Calculated properties

crystal; symmetry; case; measured; theory; remark; result
C on Si's site near the interface of nitrided SiO2 on the polar faces of 4H-SiC; -; 5.8 Å into the 4H-SiC from interface 1, the Si face, (0001), of 4H-SiC against nitrided SiO2, at a site bonded to 4 C; -; TASK; "one site in one model; the same calculation in HSE06 missed its lab check"; "effective correlation energy U_eff at charge state +1 0.25 eV; effective correlation energy U_eff at charge state 0 3.43 eV; effective correlation energy U_eff at charge state -1 -0.11 eV"
Rh_2/θ-TaN(0001) with 1 ML NH occupying the next N sites; -; -; -; DFT (PBEsol); "an idealized termination; the same calculation in r2SCAN+rVV10 missed its lab check; reactions weren't searched for, so a lower one may exist"; relative energy of the surface-bond-cleaving geometry versus the lowest-lying intact geometry -1.81 eV
amorphous 1:1:4 indium-gallium-zinc oxide; -; O atom (bonded to 4 Zn at 1.92 to 2.06 Å), pristine structure from quench run 3; -; HSE06 on r2SCAN geometries; "such values missed their lab check; a learned potential made the glass; the sign means little, as η is near 1"; ¹⁷O quadrupolar coupling constant C_Q 2.60 MHz
wurtzite Ga0.75Sc0.25N with Gd on 4.17% of the cation sites; -; stress-free, one quasi-random Ga34Sc12Gd2N48 cell, single domain; -; r2SCAN+rVV10; not checked against measurements; "e33 1.67 C m⁻²; e31 -0.54 C m⁻²; e15 -0.29 C m⁻²; effective piezoelectric stress coefficient e31,f of a clamped film -1.35 C m⁻²"
rhombohedral YOF; R-3m; C on Y's site; -; r2SCAN meta-GGA; -; "nearest-neighbour distance dNN of C (neighbour: O), charge +1 1.28 Å; displacement of C from the lattice site in charge state +1 1.25 Å; nearest-neighbour distance dNN of C (neighbour: O), charge -1 1.33 Å; displacement of C from the lattice site in charge state -1 1.52 Å; nearest-neighbour distance dNN of C (neighbour: O), charge -2 1.42 Å; displacement of C from the lattice site in charge state -2 1.64 Å"
C36 TiCr₂; -; structure optimized with r2SCAN; -; HSE06 + Boltzmann transport with a constant relaxation time; "the same calculation in r2SCAN missed its lab check on Hall coefficients for a constant mean free path; the mean Hall coefficient's sign depends on the scattering that is assumed"; "ordinary Hall coefficient R0 at 295 K in a weak field parallel to a (negative for electron-like carriers) 0.779 ×10⁻¹⁰ m³/C; ordinary Hall resistivity per unit field ρH/B at 295 K for weak B along c (negative for electron-like conduction) 4.61 ×10⁻¹⁰ m³/C; directionally averaged low-field Hall coefficient R0 at T = 295 K 2.06 ×10⁻¹⁰ m³/C"
SiClF₃* on tetragonal MoSi₂(110) (Mo/Si termination); -; -; -; r2SCAN+rVV10//rev-vdW-DF2; the same calculation in rev-vdW-DF2 missed its lab check on binding energies; "Gibbs free energy change on adsorption (harmonic) at 200 °C and 10 Pa 0.65 eV; Gibbs free energy change on adsorption (harmonic) at 300 °C and 10 Pa 0.88 eV; Gibbs free energy change on adsorption (harmonic) at 400 °C and 10 Pa 1.11 eV"
gaseous ScI; -; name: scandium monoiodide; -; ωB97M-V//ωB97X-D3(BJ); "the singlet is spin-contaminated, so the true gap may differ much; a ground state's spin is unsure"; E(singlet) − E(triplet) -0.03 eV
α-AlF₃(011̄2), 5c site; -; ligand transfer F* + BBr3 → Br* + BFBr2, which hands Br to a top Al atom (originally bonded to 5 F), 1.92 nm² supercell; -; HSE06-D3(BJ)//r2SCAN+rVV10; "r2SCAN+rVV10 missed its lab check on barriers; a lower path may exist; the ligand ends on another atom"; Ea,overall (largest rise from any state to a later one, incl. desorption) 0.96 eV
clean (110) surface of molybdenum; -; "MoO2Br2 adsorbed on a full inhibitor layer of aniline (bound by aniline → C6H6N* + ½ H2; 2.6 per nm²), surface cell area 1.54 nm²"; -; r2SCAN+rVV10; "not checked against measurements; the adsorbed precursor has a lower state, perhaps behind a barrier; the inhibitors move aside, over an unknown barrier"; ΔE_ads for the molecularly adsorbed state (negative = stable) -1.41 eV
electron-impact fragmentation of B(OH)₃ gas into the positive ion B(OH)₂⁺ and the negative ion OH⁻; -; -; -; B2GP-PLYP-D3(BJ)//ωB97X-D3(BJ); not checked against measurements; Eth (thermochemical, 0 K) 11.24 eV
gas-phase reaction Ba(NMe2)2 → Ba(NMe2) + NMe2; -; -; -; PBE0-D3(BJ); -; "reactant Ba-N distance to the leaving group 2.384 Å; sum of Wiberg-Mayer bond orders to the leaving ligand 0.36; k_rel (relaxed force constant) of the bond undergoing dissociation 143 N/m; total Bader charge of the departing ligand in the reactant complex -0.74 e; vertical electronic dissociation energy (unrelaxed fragments) 255 kJ mol⁻¹"
vanadium aluminum carbide (V₂AlC); P6₃/mmc; vacancy-assisted Si migration, substituting for Al, as a complex with a vacant Al site; -; optB86b-vdW on r2SCAN geometries; not checked against measurements; solute–vacancy binding enthalpy at 0 K (positive when the pair is bound) 0.18 eV
anatase TiO2 with 2 Zr for Ti in 8 formula units; -; one quasi-random cell, stress-free, space group P-1; -; r2SCAN+rVV10; not checked against measurements; "mean titanium–ligand distance 1.952 Å; shortest Ti bond length 1.897 Å; effective CN of Ti atoms 5.9; maximum displacement of titanium atoms from their ideal sites 0.10 Å; mean zirconium–ligand distance 2.067 Å; shortest Zr bond length 2.036 Å"
gas-phase dissociative ionization e⁻ + ZnH(iPr) → ZnH⁺ + iPr + 2 e⁻; -; -; -; B2GP-PLYP-D3(BJ)//ωB97X-D3(BJ); not checked against measurements; Eth (thermochemical, 0 K) 10.49 eV
amorphous SiO2 with one OH group to six Si (modelled as Si36O75H6); -; one HF molecule, at one cell's lowest site, centred 1.65 Å from the nearest atom of the undisturbed glass, closest contact H to O 1.55 Å, at rest; -; r2SCAN+rVV10; the glass is a bond-switching model; "net molecular charge (Bader) -0.04 e; molecular bond length d 0.973 Å; maximum displacement magnitude among the glass matrix atoms 0.83 Å; glass deformation energy E_def 0.13 eV"
zircon-type ZrSiO₄; -; interstitial Cu atom (Cuᵢ), in the lowest-energy configuration along its migration path; -; DFT (PBEsol); not checked against measurements; "min eig(Pij), elastic dipole tensor, q = +1, EF − E_VBM = 0 (positive for expansion) 6.6 eV; intermediate principal value of the elastic dipole tensor (positive = expansive) for charge state +1, Fermi level at the VBM 9.8 eV; P1 in the +1 charge state for EF = Ev (elastic dipole principal values ordered P1 ≥ P2 ≥ P3, positive for dilatation of the crystal) 11.9 eV"
isolated Al adatom on C15-structured Al₂Ca(100) with Ca termination; -; most stable bulk-truncated termination; -; r2SCAN meta-GGA; "not checked against measurements; uses lower magnetic states in which it wasn't relaxed; this ideal face wouldn't be stable in equilibrium"; "Vineyard attempt frequency (along the faster of two perpendicular surface axes) 22 THz; magnitude of the saddle's imaginary frequency (along the faster of two perpendicular surface axes) 4.0 THz"
polar orthorhombic (Pca21) ZrO2 with Ga on 6.25% of the cation sites and Nb on 6.25% of the cation sites; -; stress-free, one quasi-random Zr28Ga2Nb2O64 cell, uniform polarization reversal with the polar and spacer layers swapping roles; -; r2SCAN+rVV10; -; "anion switching displacement relative to the cations (mean) 0.514 Å; path-averaged effective charge of an anion -1.97 e"
the aqueous cleavage of the Si-N bond of SiH-NH at a corner of the cage Si4(NH)6, whose other corners bear H (a cluster model of silicon nitride) by acid hydrolysis with H3O⁺; -; 3 further explicit waters, etchant at 1 mol/L, associative path; -; ωB97M-V/SMD//B3LYP-D4; "this method missed its lab check; rough, as its top isn't a saddle; ωB97M-V's Si-N barriers are far below those from measured etch rates"; "ΔG‡ component at 25 °C from the electronic energy in vacuum 64.9 kJ mol⁻¹; continuum solvation contribution to the Gibbs energy of activation at 25 °C -52.1 kJ mol⁻¹; ΔZPE‡ at 25 °C -3.7 kJ mol⁻¹; thermal enthalpy contribution to ΔG‡ at 25 °C 2.5 kJ mol⁻¹; entropy term (-TΔS) of the free energy barrier at 25 °C -6.1 kJ mol⁻¹"
melt-quenched amorphous InGaZnO₄ (quench rate 270 K/ps); -; "O atom (bonded to 2 In, 1 Ga and 1 Zn; 3.68 Å from the defect) at an O vacancy (charge +2; the missing O was bonded to 1 In and 2 Ga; nearest metals Ga at 1.6 Å, Ga at 2.1 Å, In at 2.3 Å, In at 3.3 Å and Zn at 3.6 Å)"; -; LAK on r2SCAN geometries; "such values missed their lab check; a learned potential made the glass; includes a lasting rearrangement of the glass"; ¹⁷O quadrupolar coupling constant C_Q 2.00 MHz
amorphous In-Ga-Zn oxide (In:Ga:Zn = 1:3:2); -; "Zn atom (neighbours O at 1.93, 1.96 and 1.98 Å; nearest metal Ga at 2.91 Å; 2.03 Å from the defect) at an O vacancy (charge +1; the missing O was bonded to 2 Ga and 1 Zn; nearest metals Ga at 1.9 Å, Zn at 2.0 Å, Ga at 2.2 Å, Ga at 3.7 Å and Zn at 3.9 Å)"; -; LAK on r2SCAN geometries; "not checked against measurements; a learned potential made the glass; the isotropic part lacks core polarization; this form is never the stable one in HSE06"; "isotropic ⁶⁷Zn hyperfine coupling constant 104 MHz; ⁶⁷Zn hyperfine principal value (smallest in magnitude) 96.0 MHz; principal ⁶⁷Zn HFCC (middle in magnitude) 99.0 MHz; ⁶⁷Zn hyperfine principal value (largest in magnitude) 116 MHz"
β-NbPd₃; -; cell edges c, a, b in order of increasing length; a = 5.486, b = 13.602, c = 4.845 Å (diffraction, on the paper's own axes); r2SCAN meta-GGA; -; "lattice parameter along the a axis 5.512 Å; b 13.667 Å; length of lattice vector c 4.869 Å"
gas-phase reaction SiCl(CH3)3 + Si(OH)(NH2)3 → Si(CH3)3(OSi(NH2)3) + HCl; -; "second reactant: a molecular model of a silanol on nitride; surface modeled: silicon nitride"; -; transition-state theory with Eckart tunneling on r2SCAN-D4//ωB97X-D3(BJ); not checked against measurements; "log10 of the bimolecular rate constant in cm³/(molecule·s) at 100 °C (high-pressure limit) -28.7; log10 of the bimolecular rate constant in cm³/(molecule·s) at 200 °C (high-pressure limit) -26.0; log10 of the bimolecular rate constant in cm³/(molecule·s) at 300 °C (high-pressure limit) -24.2; log10 of the bimolecular rate constant in cm³/(molecule·s) at 400 °C (high-pressure limit) -23.0"
Cu₂O(100) with 5.6 bridging OH/nm² (model of native copper oxide); -; reaction O-H* + Ti(NMe2)4 → O-Ti(NMe2)3* + HNMe2 (Ti(NMe2)4 = tetrakis(dimethylamido)titanium), surface cell area 1.43 nm²; -; HSE06-D3(BJ)//r2SCAN+rVV10; not checked against measurements; "ΔEr for forming the adsorbed products from the non-interacting reactants -1.65 eV; ΔE, separated reactants → separated products -1.82 eV; product desorption energy -0.17 eV"
partially I-substituted Si(111):H (one H per top Si atom, 5.2 H nm⁻² exchanged for I); -; 1.15 nm² supercell; -; r2SCAN+rVV10; -; "mean Bader charge of added I bonded to 1 Si -0.52 e; mean bonded I-Si interatomic distance, added I attached to 1 Si 2.463 Å"
gas-phase reaction Si(OH)(OtBu)3 + NH3 → Si(NH2)(OH)(OtBu)2 + tBuOH; -; -; -; PBE0-D3(BJ); "not checked against measurements; the barrier from the reactants' complex may be much higher"; "enthalpy of activation, ΔH‡, at T = 298 K for a single step, with separated reactants as the zero of enthalpy 118.0 kJ mol⁻¹; entropy of activation at 298 K and 1 bar (elementary step, from separated reactants) -168 J/(mol K)"
monoclinic (P21/c) ZrO2 with Al on 6.25% of the cation sites, Gd on 6.25% of the cation sites and compensating vacancies on 3.12% of the O sites; -; stress-free, one quasi-random Zr28Al2Gd2O62 cell; -; r2SCAN meta-GGA; "not checked against measurements; a more distorted form of the stress-free polar phase is lower"; energy above the polar orthorhombic phase (Pca2_1) -46.7 meV per formula unit
amorphous HfO2 with 6.7 OH per nm²; -; "reaction O-H* + Hf(MeCp)2Me(OMe) → O-Hf(MeCp)2Me* + MeOH (Hf(MeCp)2Me(OMe) = methoxo(methyl)bis(methylcyclopentadienyl)hafnium) at a full inhibitor layer of (dimethylamino)trimethylsilane (bound by SiMe3(NMe2) + H* → SiC3H9* + C2H7N; 2.5 per nm²), 1.19 nm² cell, gas at 10 Pa"; -; transition-state theory on optB88-vdW//r2SCAN+rVV10; "not checked against measurements; a surface atom is drawn up, over an unknown barrier; an unconfirmed saddle; one patch of a glass that a learned potential made; with estimated vibrations"; "Arrhenius activation energy of the reaction from the adsorbed state at 250 °C 2.23 eV; log k (base 10, k in s⁻¹) for the surface reaction from the adsorbed state at 250 °C -10.6; log10(k_−1/s⁻¹) for the reverse step at 250 °C 9.8; log10 of the reaction probability at 250 °C -20.0"
solid Cu(thd)2; -; 2 formula units per primitive cell of the P21/c molecular crystal; -; rev-vdW-DF2; -; "average copper–oxygen bond length 1.920 Å; smallest intermolecular C–H separation 2.76 Å; smallest intermolecular H–H separation 2.27 Å; smallest intermolecular C–C separation 3.56 Å; smallest intermolecular Cu–C separation 3.59 Å"
H-for-O substitution in a monoclinic HfO₂(010) stack with TiN(001) electrodes on both sides and 3.7 extra O per nm²; -; 2.0 Å from the terminating plane of the electrode at interface 1, local bonding 2 Hf + 1 Ti, density per area 9.4×10¹³ cm⁻²; -; DFT (PBEsol); "one site in one model; only its sign was checked against measurements"; ΔΦB,n (> 0 when the effective work function increases) -0.04 eV
amorphous In-Ga-Zn oxide (In:Ga:Zn = 5:1:6); -; "Ga atom (bonded to 5 O; 3.75 Å from the defect) at an O vacancy holding one H (charge -1; as H on metal; the missing O was bonded to 2 In and 2 Zn; nearest metals Zn at 2.0 Å, Zn at 2.1 Å, In at 2.1 Å, In at 2.3 Å and In at 3.7 Å)"; -; LAK on r2SCAN geometries; "such values missed their lab check; a learned potential made the glass; metals trap two of the electrons, and in HSE06 such forms are almost never as stable as charge +1; includes a lasting rearrangement of the glass; the sign means little, as η is near 1"; ⁷¹Ga QCC (C_Q) -15.5 MHz